| formula | symmetry | method | result | experimental value |
|---|---|---|---|---|
| tetragonal AlAu6La | P4/mmm, tetragonal | r2SCAN | L* value 82; a* 1; b* 7; chroma (C*_ab) 7 | - |
| triclinic Cu5Na2Si4O14 | P-1, triclinic | r2SCAN | calculated hydrostatic deformation potential of the lowest direct gap (dE/d ln V) -0.55 eV; logarithmic volume derivative of the magnetic moment 0.01; bulk modulus under hydrostatic loading 27.2 GPa | - |
| Sr3Be2O5 | P21/c | r2SCAN | average Bader volume of Sr 16.8 Å^3; average Bader volume of Be 1.6 Å^3; average Bader volume of O 17.1 Å^3 | - |
| tetragonal Sc2K2Sb2S | I4/mmm, tetragonal | r2SCAN+rVV10 | resistivity × MFP, worst axis 99.9 ×10⁻¹⁶ Ω m² | - |
| tetragonal In3AgPt4Ba2 | P-4m2, tetragonal | r2SCAN | density of states at the Fermi level with spin-orbit coupling 0.48 per eV per atom | - |
| SrScAg2 | P4/mmm | r2SCAN | average partial charge on strontium by Bader partitioning 1.25 e; average partial charge on scandium by Bader partitioning 1.53 e; average partial charge on silver by Bader partitioning -1.39 e | - |
| orthorhombic Ir3Ni3Nb2 | Pmmm, orthorhombic | r2SCAN | cell volume per atom 13.6 Å3/atom | - |
| orthorhombic Mn4TaTi3 | Pmmm, orthorhombic | r2SCAN | shear modulus G 74.1 GPa; modulus of elasticity 188 GPa; Poisson's ratio (μ) 0.27; density 8.21 g/cm^3; bulk modulus under hydrostatic loading 137 GPa; universal elastic anisotropy index 0.38 | - |
| C6H12F6N2OSi | P21 | HSE06 | calculated E_g 5.85 eV | - |
| rock-salt CrN | - | r2SCAN | bulk modulus 268 GPa | bulk modulus = 257 GPa (powder, 300 K, synchrotron X-ray diffraction in a large-volume press) |
| cubic AlNi4Y | F-43m, cubic | r2SCAN | ΔE_f -0.40 eV per atom | - |
| monoclinic CrAuI4 | C2/c, monoclinic | r2SCAN+U+rVV10 | nearest-neighbour bond length d(Au–I) 2.57 angstrom; nearest-neighbour bond length d(Cr–I) 2.73 angstrom | - |
| Zr4AgAuC2 | Amm2 | r2SCAN | 4d orbital population per Zr atom (occupied states) 2.9; occupied Zr 4d band center relative to the Fermi level -2.45 eV; 4d orbital population per Ag atom (occupied states) 9.7; occupied Ag 4d band center relative to the Fermi level -5.10 eV; 5d orbital population per Au atom (occupied states) 9.6; occupied Au 5d band center relative to the Fermi level -4.79 eV | - |
| triclinic C7H7N13O7 | P-1, triclinic | r2SCAN+rVV10 | 2p orbital population per C atom (occupied states) 2.2; carbon 2p band centre (filled states only, valence band top at zero) -5.78 eV; 1s orbital population per H atom (occupied states) 0.4; hydrogen 1s band centre (filled states only, valence band top at zero) -8.16 eV; 2p orbital population per O atom (occupied states) 4.5; oxygen 2p band centre (filled states only, valence band top at zero) -3.37 eV | - |
| monoclinic NbTa2Se2S4 | Cm, monoclinic | HSE06 | largest magnitude of the magnetisation integrated over one Nb-centred atomic sphere 0.61 μB; largest magnitude of the magnetisation integrated over one Ta-centred atomic sphere 0.14 μB | - |
| Bi4SnS7 | P21/m | r2SCAN+rVV10 | cell volume per atom 25.4 Å3/atom | - |